β-LaYbS3: calculated and measured properties

Volume. Calculations give 23.62 Å³/atom with r2SCAN+rVV10, 22.6 Å³/atom with SOGGA and 23.95 Å³/atom with r²SCAN. Measurements give 23.58 Å³/atom (diffraction).